crystal & symmetry & case & measured & theory & result \\
\hline
Cs2AgTaSe4 & Fddd & - & - & sX-LDA & calculated lowest direct band-gap energy E_dir 2.731 eV \\
yttrium orthovanadate & I4₁/amd & (001) in-plane biaxial strain of -3% & unstrained YVO4 (I41/amd): volume 13.28 Å³/atom (diffraction) & GGA-PBEsol & cell volume per atom 13 Å^3/atom \\
Rh₂Cd₃AuZn₆ & I4mm & - & - & HSE & calculated VBM–CBM gap 0.0 eV \\
CsLi2F3 & I4/mmm & - & - & MS1 & formation energy per atom -2.8 eV per atom \\
CaZn₂AlSi & Imm2 & - & - & r2SCAN+rVV10 & DOS within ~0.2 eV of E_F 0.189 states/eV per atom \\
SrLaAu2Sn2 & C2/m & - & - & SevenNet-l3i5 (machine-learned potential) & cell volume per atom 28 Å^3/atom \\
CaOs₂Al₃ & P4/mmm & - & - & r2SCAN+rVV10 & DOS within ~0.2 eV of E_F 0.642 states/eV per atom \\
CeFeGe₃ & I4mm & +1% axial strain in the [001] direction & - & CHGNet 0.3.0 (machine-learned potential) & cell volume per atom 18 Å^3/atom \\